| crystal | space group | system | experiment | functional | remark | result |
|---|---|---|---|---|---|---|
| anticotunnite Mg<sub>2</sub>Si | - | +1.6% strain along [001], no Poisson relaxation | - | PET-OMat-S (machine-learned potential) | - | energy relative to the unstrained cell 1.824 meV/atom; uniaxial stress, positive in tension 1.777 GPa |
| Ti3P | I-4 | - | - | DFT-HSE06 | - | computed band gap 0.0 eV |
| FeNi3 | I4/mmm | - | FeNi3 (phase not stated): ordered moment 2.97 μB (for Fe, ordered alloy, order about 0.9 assumed, neutron diffraction) | DFT-PBEsol | - | density of states within about 0.2 eV of the Fermi level 0.827 states/eV per atom; spin polarisation near the Fermi level -61.65 %; largest spin moment on one atom 2.780 μB |
| SrCaY4O8 | F-43m | ε_biax = -2.4% in the (001) plane, all other strains zero | - | DFT-PBEsol | - | energy relative to the unstrained cell 15.75 meV/atom; mean in-plane stress, positive in tension -6.708 GPa |
| VTaFe4 | F-43m | - | - | SevenNet-0 (machine-learned potential) | - | energy of formation -0.2 eV/atom |
| 2H-WS2 | P63/mmc | - | - | GFN1-xTB (tight binding) | doubtful: it relaxed to a cell whose proportions differ from the given one's by over 8% | mean electron mass 0.86 m_e |
| TiRh<sub>3</sub> | Pm-3m | - | - | BLYP | - | density of states within about 0.2 eV of the Fermi level 0.920 states/eV per atom; mean Fermi velocity 4.088 10⁵ m/s |
| Ir4Cd3Si | I4/mmm | - | - | DFT-PBEsol | - | lowest optical phonon at the zone centre (negative if imaginary) 51.15 cm⁻¹ |
| SrReF<sub>6</sub> | R-3m | lattice fixed to that of BaReF<sub>6</sub> | - | DFT-PBEsol | - | computed band gap 1.7 eV |
| ZnTe | R3m | - | ZnTe (F-43m): shear modulus 23.4 GPa, Young's modulus 61.1 GPa; ZnTe (cubic, F-43m): band gap 2.28 eV (300 K, direct) | PBE0-1/3 | - | computed smallest direct gap 3.445 eV; shear modulus (Hill average) 24.90 GPa; Young's modulus (Hill average) 64.01 GPa; elastic constant C11 85.70 GPa; elastic constant C12 35.62 GPa; elastic constant C13 26.74 GPa |
| Au3BiSe4 | C2/m | - | - | DFT-r2SCAN | - | mean distance from the Se site to its first shell of neighbours 2.761 Å |
| GeI<sub>3</sub> | R-3 | (10-10) in-plane biaxial strain of +1.5% | - | r2SCAN+D3(BJ) | - | computed band gap 2.1 eV |
| Sc5AsTe4 | Immm | - | - | DFT-PBEsol | - | volume 24 Å³/atom |
| Mg<sub>3</sub>Cd<sub>2</sub>Zn<sub>3</sub>O<sub>8</sub> | Cm | under 6 GPa pressure | - | WC | - | hole mass (harmonic mean over directions) 0.834 m_e |
| Li<sub>2</sub>NbVS<sub>4</sub> | P-6m2 | - | - | DFT-PBEsol | - | volume 15 Å³/atom |
| Sr<sub>2</sub>BiI | Imma | - | - | DFT-r2SCAN | - | mean electron mass 0.34 m_e |
| Cr<sub>5</sub>Se<sub>4</sub> | I4/m | - | - | DFT-r2SCAN | - | lattice constant a 8.916 Å; lattice constant c 3.640 Å; density 6.609 g/cm³; mean distance to the nearest neighbour 2.445 Å |
| HfTiZr<sub>4</sub>Ga<sub>4</sub> | P4/m | - | - | PET-OMat-S (machine-learned potential) | - | volume 20 Å³/atom |
| Zr5Al2C3 | R-3m | - | - | PET-OMAD-S (machine-learned potential) | - | energy of formation -0.8 eV/atom |
| TaRhCo<sub>2</sub> | P4/mmm | ε<sub>biax</sub> = -3% in the (100) plane, all other strains zero | - | DFT-PBEsol | - | computed band gap 0.0 eV |
| V<sub>3</sub>Al | Pm-3n | (001) in-plane biaxial strain of +1% | - | DFT-r2SCAN | - | density of states within about 0.2 eV of the Fermi level 1.582 states/eV per atom; mean in-plane stress, positive in tension -0.353 GPa |
| Ti<sub>4</sub>CrMoNi<sub>2</sub> | P4/mmm | - | - | DFT-HSE06 | - | energy of formation -0.1 eV/atom |
| ScTaCo | P4/nbm | - | - | DFT-r2SCAN | - | density 9.483 g/cm³; mean distance to the nearest neighbour 2.596 Å; lattice constant a 6.127 Å; lattice constant c 10.63 Å; mean distance from the Sc site to its 15 nearest neighbours 3.106 Å |
| K2SnSeTe | P21/m | - | - | DFT-PBEsol | - | refractive index at 589 nm 2.700; extinction coefficient at 589 nm 0.605; refractive index at 193 nm 1.258; extinction coefficient at 193 nm 1.446 |